At the LDA level, SnMoS₂Se₂ (P-6m2, hexagonal) shows an enthalpy of formation of -0.40 eV atom⁻¹. According to GGA-PBEsol, PdIn (Pm-3m, cubic) (+2% biaxial strain in the (111) plane, other dimensions held) has a lowest optical-branch frequency at the BZ center (negative for an imaginary mode) of 122.8 cm^-1. At the GGA-PBEsol level, SrCu₃S₄ (Cmmm, orthorhombic) shows a theoretical energy gap of 0.00 eV. At the DD-r2SCANH level, Ga₃Al₂N₅ (R3m, rhombohedral) shows a theoretical minimum direct band gap of 4.422 eV. When Al0.4Ga0.6N (alloy, wurtzite, P63mc) is measured, the band gap is 4.22 eV (film, 295 K, optical transmission).